Within HSE, In2BN2As (P3m1, #156) (remark: doubtful: it includes the strain energy of another functional's geometry) is found to have a formation energy of 0.19 eV/atom.
Within r²SCAN, Li2HfBr6 (R-3, #148) is found to have a density of 4.420 g/cm³, a mean distance to the nearest neighbour of 2.646 Å, a lattice constant a of 6.711 Å, a lattice constant c of 19.41 Å and a mean distance from Li to its 3 nearest neighbours of 2.738 Å.
AlGaSe5 (I-4, #82) was studied in vdW-DF-C09, where its elastic Debye temperature equals 255.4 K.
MgScZr (P3m1) was studied in r²SCAN, where its volume equals 23.7 Å³/atom.
Li2ThGeSe4 (P2/m, #10) was studied in GGA-PBEsol, where its hole mass (harmonic mean over directions) equals 0.307 m_e, its shear modulus (Hill average) equals 23.69 GPa, its Young's modulus (Hill average) equals 60.10 GPa, its Poisson's ratio (Hill average) equals 0.269 and its longitudinal speed of sound in a polycrystal equals 3.591 km/s.
Within r²SCAN+rVV10, V2Fe (Fmmm) (remark: doubtful) is found to have a density of states within about 0.2 eV of the Fermi level of 0.834 states/eV per atom, a mean Fermi velocity of 3.867 10⁵ m/s, a spin polarisation near the Fermi level of 38.13 % and a largest spin moment on one atom of 2.208 μB.
Within SG4, CuTi2P3 (P-4m2) is found to have a volume of 13.9 Å³/atom.
SrCaTi2F10 (C2, #5) was studied in LDA (remark: doubtful: it includes the strain energy of another functional's geometry), where its formation energy equals -3.74 eV/atom.
Within r²SCAN+D3(BJ), AlSCl (P3m1, #156) is found to have a volume of 23.2 Å³/atom.
Within r²SCAN, Rh2CuSi2 (P4/mbm, #127) is found to have a density of 8.274 g/cm³, a mean distance to the nearest neighbour of 2.459 Å, a lattice constant a of 6.877 Å, a lattice constant c of 2.763 Å and a mean distance from the Cu site to its 14 nearest neighbours of 2.840 Å.
Within r²SCAN, HfGeS4 (I4_1/a, #88) is found to have a volume of 19.4 Å³/atom.
GaAlAsSb (Pmc2_1, #26) was studied in r²SCAN, where its volume equals 25.9 Å³/atom.
LiNbPtCd (F-43m, #216) was studied in PBEsol+DMFT, where its largest lasting moment of a d shell in the paramagnet equals 0.061 μB and its largest instantaneous moment of a d shell equals 1.815 μB.
Within HSE, Pb3GeSn2 (P3m1, #156) (remark: without LO-TO splitting) is found to have a highest zone-center phonon of 199 cm-1.
Within HSE, Sc3Te2Se (P-3m1, #164) is found to have a bulk modulus of 73 GPa.
Ca2CdAl7 (P4mm, #99) was studied in r²SCAN, where its resistivity from phonons at 300 K (in the basal plane) equals 15.58 μΩ cm, its resistivity from phonons at 300 K (along c) equals 133.1 μΩ cm, its electron-phonon coupling constant λ equals 0.335 and its electrons' mean free path at 300 K equals 11.86 nm.
IrSF (P3m1, #156) (pressure: 6 GPa) was studied in optPBE-vdW, where its calculated band gap equals 0.98 eV.
Within GGA-PBEsol, RuAl2 (I4/mmm, #139) (uniaxial ε_[110] = -2.25%, ε⊥ = 0) is found to have a calculated band gap of 0.00 eV. In experiments on unstrained RuAl2 (Fddd), the band gap is 0.3 eV (polycrystal, 95% dense, Arrhenius fit of resistivity above 500 K).
BaScAgSe3 (Cmcm, #63) was studied in PET-MAD-S 1.6 (machine-learned potential), where its formation energy equals -1.68 eV/atom.
Within r²SCAN+rVV10, Mn2C (Pnnm, #58) is found to have a volume of 10.4 Å³/atom.
Within MACE-MPA-0 (machine-learned potential), Ag10PtAu (Fmmm, #69) ((100) plane strained biaxially by +3%, remaining dimensions unchanged) is found to have an energy relative to the unstrained cell of 18.59 meV/atom and a mean in-plane stress, positive in tension of 5.085 GPa.
Within SCAN, NiAg7 (Fm-3m, #225) (remark: doubtful: it includes the strain energy of another functional's geometry) is found to have a formation energy of 0.12 eV/atom.
TlAlPAs (P-4m2, #115) was studied in PET-MAD-S 1.6 (machine-learned potential), where its lowest optical phonon at the zone centre (negative if imaginary) equals 38.23 cm⁻¹.
Sc2ZnAl (Pmma, #51) was studied in r²SCAN, where its density equals 4.013 g/cm³, its mean distance to the nearest neighbour equals 2.873 Å, its lattice constant a equals 4.743 Å, its lattice constant b equals 3.352 Å, its lattice constant c equals 9.487 Å and its mean distance from the Zn site to its 8 nearest neighbours equals 2.886 Å.